Computed values

| Formula | Symmetry | Case | Functional | Remark | Result | experimental value |
|---|---|---|---|---|---|---|
| AgLu2Ge2 | P4/mbm | - | PBEsol | - | C33 152.1 GPa; C44 74.04 GPa; ν_VRH 0.247; polycrystalline longitudinal elastic wave velocity v_l 4.059 km s⁻¹; transverse acoustic velocity v_T in polycrystalline form 2.352 km s⁻¹; θ_D from elastic constants 285.9 K | - |
| HfZr3Se8 | P-3m1 | +0.5% biaxial strain in the (0001) plane | GFN1-xTB (tight binding) | doubtful: it relaxed to a cell whose proportions differ from the given one's by over 8% | computed band-gap energy 0.03 eV | - |
| ordered WSe1.75Te0.25 | Pm | -0.8% biaxial strain in the (001) plane | PET-OMat-S+D3(BJ) (machine-learned potential) | - | strain energy 1.754 meV per atom; ⟨σ_∥⟩ (tension positive) -1.715 GPa | - |
| magnesium platinum arsenide (MgPtAs2) | R3m | - | PBE | - | mean atomic volume 24.6 Å^3/atom | - |
| ordered Ba0.5Sr0.5RuO3 | Imm2 | -1.5% uniaxial strain along [010] | AM05 | - | density of states within about 0.2 eV of the Fermi energy 0.787 states/eV per atom; electron spin polarization in an energy window around E_F 1.74 %; largest single-site spin moment (m_max) 0.675 μ_B | - |
| ordered SrZr0.5Ti0.5O3 | P4/mmm | at 6 GPa | PBE | doubtful | directionally averaged hole effective mass (harmonic mean) 1.288 m_0 | - |
| cesium fluoride (CsF) | Pm-3m | on the lattice of TlF | PBEsol | without LO-TO splitting | maximum zone-center phonon frequency (no LO-TO splitting) 187 cm⁻¹ | CsF (Fm-3m): highest zone-centre phonon = 127 cm⁻¹ (film, far-infrared transmission) |
| PbSb2O6 | P-31m | at 3 GPa | revPBE | - | computed band-gap energy 2.03 eV | PbSb2O6 (P-31m) at ambient pressure: band gap = 3.54 eV (powder, UV-vis diffuse reflectance) |
| tungsten rhenium sulfide (WReS4) | P-6m2 | at 4.5 GPa | rev-vdW-DF2 | - | length of lattice vector a 3.119 Å; unit-cell edge length c 11.76 Å; ρ_calc 8.352 g/cm^3; average nearest-neighbor distance 2.401 Å; shortest center-to-vertex distance in the W coordination polyhedron 2.403 Å; first-shell W bond distance (max.) 2.403 Å | - |
| lanthanum bismuth iron oxide (LaBiFe2O6) | R32 | no spin | PBE | - | density of states within about 0.2 eV of the Fermi energy 1.204 states/eV per atom | - |
| tetragonal BiOBr | - | -0.75% uniaxial strain along [100] | optB88-vdW | - | lowest zone-center optical phonon frequency (negative if imaginary) 55.12 cm⁻¹ | - |
| HfZr3C3N | R3m | - | r2SCAN | - | formation energy -1.37 eV/atom | - |
| 2H-CuGaO2 | P63/mmc | +1.6% biaxial strain in the (0001) plane | GW (G0W0@PBEsol) | - | computed smallest valence-to-conduction band gap at the same k-point 2.559 eV | unstrained CuGaO2 (Pna21): band gap = 1.47 eV (powder, diffuse reflectance absorption edge) |
| titanium molybdenum silicide (Ti3MoSi8) | C222 | +1% biaxial strain in the (001) plane | CHGNet 0.3.0 (machine-learned potential) | - | mean atomic volume 14.1 Å^3/atom | - |
| hafnium sulfide (HfS2) | P-3m1 | on the lattice of HfSe2 | PBE+D3(BJ) | - | K_0 18 GPa | unstrained HfS2 (P-3m1): bulk modulus = 31.9 GPa |
| ordered CdS0.5Se0.5 | P-4m2 | +1.2% shear strain between [100] and [001] | PBEsol | - | average nearest-neighbor distance 2.553 Å; shortest center-to-vertex distance in the S coordination polyhedron 2.532 Å; first-shell S bond distance (max.) 2.533 Å | - |
| TaNbCN | P-6 | - | PET-OMat-S (machine-learned potential) | - | formation energy -0.70 eV/atom | - |
| bismuth sulfide (Bi2S3) | - | isolated sheet | PET-OMat-S (machine-learned potential) | - | lowest zone-center optical phonon frequency (negative if imaginary) 37.95 cm⁻¹ | - |
| Zr-Cu-Pb compound ZrCuPb2 | P4/nmm | - | PBEsol | without LO-TO splitting | maximum zone-center phonon frequency (no LO-TO splitting) 165 cm⁻¹ | - |
| Al2PSb | P3m1 | - | LDA | doubtful: the gap is so narrow that the bands may be crossed or inverted | computed band-gap energy 0.13 eV | - |
| ZrPtS2Se2 | - | isolated sheet | PBE | doubtful | E_vac − E_CBM 5.12 eV | - |
| ordered Hf0.25Ti0.75O2 | Cm | -1.2% biaxial strain in the (001) plane | PBEsol | - | length of lattice vector a 12.28 Å; unit cell dimension b 3.753 Å; unit-cell edge length c 6.684 Å; ρ_calc 5.069 g/cm^3; average nearest-neighbor distance 1.867 Å; shortest center-to-vertex distance in the Ti coordination polyhedron 1.742 Å | - |
| ZrPb3S4Se4 | P3m1 | - | PBE+D3(BJ) | - | computed band-gap energy 0.00 eV | - |
| Pb2HfTiO6 | Fm-3m | +0.75% biaxial strain in the (001) plane | PBE+U | - | strain energy 1.534 meV per atom; ⟨σ_∥⟩ (tension positive) 2.402 GPa | - |
| AsVTe4 | Cmmm | at 0.5 GPa | PBE | - | density of states within about 0.2 eV of the Fermi energy 0.834 states/eV per atom; electron spin polarization in an energy window around E_F 35.16 %; largest single-site spin moment (m_max) 1.360 μ_B | - |
| Cu2PbP2Cl2 | Fmm2 | - | LDA | doubtful: it includes the strain energy of another functional's geometry | formation energy -0.27 eV/atom | - |
| zinc telluride (ZnTe) | - | - | r2SCAN | - | mean atomic volume 28.3 Å^3/atom | volume = 28.22 Å³/atom (diffraction) |
| ordered HgS0.25Se0.75 | Cm | on the lattice of Cd4SSe3 | LDA | - | average nearest-neighbor distance 2.546 Å; average of the 4 shortest interatomic distances from the Hg site 2.572 Å | - |
| Ba-Ga compound BaGa2 | P4/nmm | - | PET-OMAD-S (machine-learned potential) | - | formation energy -0.46 eV/atom | - |
| BiSbSe2Te | - | sheet, +2% uniaxial strain along a shortest lattice vector | PBEsol | - | E_vac − E_CBM 4.87 eV | - |
| Ge2Sb2Te5 | Cm | - | vdW-DF | - | formation energy -0.08 eV/atom | Ge2Sb2Te5 (layered tetradymite-like, P-3m1): formation enthalpy = -96.16 kJ/mol (298 K, silver-saturated, extrapolated from 455-505 K, EMF of galvanic cells) |
| defect chalcopyrite HgGa2Se4 | - | - | WC | - | computed band-gap energy 1.05 eV | band gap = 1.95 eV (single crystal, photoelectric measurements) |